Computed values

Task: estimate the PET-MAD-S 1.6+D3(BJ) (machine-learned potential) result for ordered AlAs0.4P0.6 (space group R3m, rhombohedral) (ε_biax = +1.5% in the (0001) plane).
Answer: cell volume per atom 22 A^3/atom

Task: estimate the DFT (LDA) result for ordered Sn0.75Ge0.25Se (space group Pm, monoclinic) (-2.25% [010] uniaxial strain).
Answer: cell volume per atom 25 A^3/atom

Task: estimate the SCAN+rVV10 result for Nb4CuGa (space group I422, tetragonal).
Answer: cell volume per atom 16 A^3/atom

Task: estimate the optPBE-vdW result for HfZrGe2As2 (space group P4mm).
Answer: cell volume per atom 19 A^3/atom

Task: estimate the DFT-PBEsol result for Cd4SSe2Te (space group P-4m2) (at 2 GPa).
Answer: cell volume per atom 27 A^3/atom

Q: What does DFT (r2SCAN) give for VFeCoGa (space group F-43m) (-1.6% biaxial strain in the (001) plane)?
A: The cell volume per atom is 11 A^3/atom.

Task: estimate the DFT (r2SCAN) result for ZrCdGa2 (space group P4/mmm, tetragonal).
Answer: cell volume per atom 18 A^3/atom

Q: What does DFT-PBEsol give for Ru2Si (space group Fm-3m, cubic) (at a pressure of 8 GPa)?
A: The cell volume per atom is 14 A^3/atom.

Task: estimate the SevenNet-0 (machine-learned potential) result for K3YLu2Te6 (space group C2/m).
Answer: cell volume per atom 35 A^3/atom

Task: estimate the DFT (LDA) result for SiH3Cl (space group Cmc2_1, orthorhombic) (at a pressure of 4 GPa).
Answer: cell volume per atom 11 A^3/atom

As measured, Cd2PCl2 (P21/c) has a volume of 23.90 Å³/atom (diffraction).
Q: What does DFT (r2SCAN) give for Cd2PCl2 (space group C2/m, monoclinic)?
A: The cell volume per atom is 24 A^3/atom.

In experiments on RbAuO2 (Cmcm), the volume is 20.89 Å³/atom (diffraction).
Task: estimate the DFT-PBEsol result for RbAuO2 (space group C2/m).
Answer: cell volume per atom 18 A^3/atom